Mn2FeAl [Fm-3m, No. 225] was studied in PET-OMat-S (machine-learned potential) (remark: not the ground state), where its bulk modulus equals 98 GPa.
Within r2SCAN, ZrSiS [P4/nmm] (-3% biaxial strain in the (110) plane) is found to have a volume of 16.3 Å³/atom. Experiment gives unstrained ZrSiS (P4/nmm) a volume of 16.86 Å³/atom (diffraction).
NaCl [R3m, No. 160] (+1.5% (11-20) biaxial strain) was studied in r2SCAN, where its lattice constant a equals 4.436 Å, its lattice constant c equals 42.06 Å, its density equals 1.655 g/cm³, its mean distance to the nearest neighbour equals 2.668 Å, its shortest distance from Cl to its first shell of neighbours equals 2.663 Å and its longest distance from Cl to its first shell of neighbours equals 2.690 Å. Measurements on unstrained NaCl (face-centred cubic, Fm-3m) find a density of 2.16 g/cm³.
H3Te2 [P1] was studied in rev-vdW-DF2, where its hole mass (harmonic mean over directions) equals 0.390 m_e, its shear modulus (Hill average) equals 5.43 GPa, its Young's modulus (Hill average) equals 13.56 GPa and its Poisson's ratio (Hill average) equals 0.249.
Within PBEsol+SOC, NbVF6 [Fm-3m, No. 225] (remark: not the ground state) is found to have a density of states within about 0.2 eV of the Fermi level of 0.751 states/eV per atom, a largest spin moment on one atom of 2.404 μB and a largest orbital moment on one atom, in size of 0.145 μB.
Within r2SCAN, ZrCo7 [Fm-3m, No. 225] is found to have a density of states within about 0.2 eV of the Fermi level of 0.474 states/eV per atom, a spin polarisation near the Fermi level of -66.75 %, a shear modulus (Hill average) of 85.00 GPa, a Young's modulus (Hill average) of 218.8 GPa, an elastic constant C11 of 230.8 GPa and an elastic constant C12 of 141.8 GPa.
Within r²SCAN+rVV10, NbTi2SSe5 [P3m1, No. 156] (+3% biaxial strain in (0001), no Poisson relaxation) is found to have a mean distance to the nearest neighbour of 2.564 Å, a shortest distance from Se to its first shell of neighbours of 2.566 Å and a longest distance from Se to its first shell of neighbours of 2.627 Å.
CsZrI3 [P63/mmc] was studied in MACE-MPA-0 (machine-learned potential), where its volume equals 42.2 Å³/atom.